1. orthorhombic Gd2Mo3O12: r²SCAN V/N 17.1 A^3/atom; vs expt.: volume 17.03 Å³/atom (diffraction)
2. Sn3F8 (P21/c), S on F's site, site 4e at 0.31 0.04 0.14, in the growth that favours it most: r2SCAN+rVV10 with HSE06 band edges defect formation energy at mid-gap 0.93 eV
3. ordered In0.5Al0.5Sb (I-42d), point defect O_Sb: r2SCAN+rVV10 with HSE06 band edges (remark: further charges may be stable) transition level (+1/-1) above Ev 0.39 eV, transition level (+1/-1) below Ec 0.94 eV
4. AuCu3-type ScPd3, (110)-oriented surface, terminated by a half layer of Pd over ScPd: r²SCAN work function Φ 4.23 eV
5. YSc3(BO3)4 (P-1), (11-2)-oriented surface, terminated by 4 O over YSc3B4O4: r²SCAN surface energy γ 0.93 J/m^2
6. CaSn2O4 (Imma), (001)-oriented surface, terminated by Sn2O4 over Sn, from the bulk band edges: r²SCAN conduction band minimum below the vacuum level 3.28 eV
7. KAuSe (Cmcm), point defect As_Se, Δμ at the growth limit of lowest defect ΔHf: r2SCAN+rVV10 with HSE06 band edges defect formation energy at mid-gap 1.08 eV
8. CrB-type LaGa, (110)-oriented surface, terminated by La over Ga: r²SCAN half the trace of the surface stress tensor (tensile positive) 0.3 N/m
9. spinel Mg2GeO4, point defect Li_Mg: r2SCAN with HSE06 band edges (remark: further charges may be stable) acceptor level (0/-1) above Ev 1.64 eV, acceptor level (0/-1) below Ec 3.58 eV
10. zinc-blende CdS, point defect S_i: r2SCAN with HSE06 band edges unpaired electron count at charge +2 0.00, unpaired electron count at charge +1 1, unpaired electron count at charge 0 0.00
11. C9H6CoN6O2 (C2/m), (100)-oriented surface, terminated by N over N, from the bulk band edges: r2SCAN+rVV10 VBM depth below vacuum 5.25 eV
12. YO(OH) (P21/m), neutral O vacancy, site 2e at 0.75 0.25 0.94, O-rich: r²SCAN energy of formation 4.14 eV